Computed values

Cr3MnSi4 (R3)
functional: LAK
mean density of states in a window of roughly ±0.2 eV centred on E_F: 0.480 states/eV per atom
DOS spin polarization near E_F: 8.40 %
largest on-site spin moment: 2.188 Bohr magnetons

TaMoSe2Te2 (P3m1)
functional: rev-vdW-DF2
volume: 24 Å³ per atom

WSO6 (P6/mmm)
functional: PBEsol
calculated energy band gap: 0.0 eV

ordered Sc0.4In0.2Al0.4N (R3m), R3m ordering, 12% unlike pairs
functional: r2SCAN
remark: doubtful: it includes the strain energy of another functional's geometry
E_f: -1.3 eV per atom

La6PbSn (P4/mmm)
functional: PBEsol
remark: doubtful: it includes the strain energy of another functional's geometry
E_f: -0.5 eV per atom

RhCo2CuAl2 (P-4m2)
functional: PET-OMat-S (machine-learned potential)
minimum optical phonon frequency ω_min at the Γ point (imaginary modes negative): -115.0 cm^-1

WSSe (P-3m1), +2% (0001) biaxial strain, out-of-plane dimension fixed
functional: PBE+D3(BJ)
calculated minimum direct energy gap: 0.919 eV
experimental value: WSSe (alloy, P63/mmc): optical gap 1.77 eV (1 layer, micro-photoluminescence peak)

GeSi7 (P-4m2), -3% biaxial strain in the (001) plane, other dimensions held
functional: revPBE
strain energy per atom: 25.04 meV/atom
average of the two in-plane principal stresses (tension taken as positive): -6.740 GPa